Simulation summary

formula & space group & system & measured & method & result \\
\hline
Zn4TeO3 & P-43m & - & - & PBEsol & shear modulus (Hill average) 27.53 GPa; Young's modulus (Hill average) 75.79 GPa; highest zone-centre vibration of the computed cell 389.2 cm⁻¹; energy of mixing from ZnTe and ZnO in the F-43m structure 251.9 meV/atom; Poisson's ratio (Hill average) 0.377; longitudinal speed of sound in a polycrystal 4.798 km/s \\
hexagonal zinc sulfide & - & - & shear modulus 33.3 GPa (single crystal), Young's modulus 87.3 GPa (single crystal), C11 131.2 GPa, C12 66.3 GPa, C13 50.9 GPa, C33 140 GPa (single crystal, ultrasonic) & PET-OMAD-S (machine-learned potential) & shear modulus (Hill average) 35.04 GPa; Young's modulus (Hill average) 91.02 GPa; elastic constant C11 125.5 GPa; elastic constant C12 56.33 GPa; elastic constant C13 42.44 GPa; elastic constant C33 145.3 GPa \\
ScAlN2 & P4/mmm & - & - & PBEsol & shear modulus (Hill average) 178.1 GPa; Young's modulus (Hill average) 423.4 GPa; highest zone-centre vibration of the computed cell 629.9 cm⁻¹; energy of mixing from ScN and AlN in the Fm-3m structure 182.1 meV/atom; Poisson's ratio (Hill average) 0.189; longitudinal speed of sound in a polycrystal 10.53 km/s \\
magnesium bismuthide & P$\bar{3}$m1, #164 & fixed Mg$_3$Sb$_2$ cell & unstrained Mg3Bi2 (P-3m1): shear modulus 13.4 GPa (resonant ultrasound spectroscopy), Young's modulus 36 GPa (by resonant ultrasound spectroscopy) & LDA & shear modulus (Hill average) 19.69 GPa; Young's modulus (Hill average) 53.05 GPa; elastic constant C11 83.12 GPa; elastic constant C12 55.60 GPa; elastic constant C13 37.67 GPa; elastic constant C33 92.52 GPa \\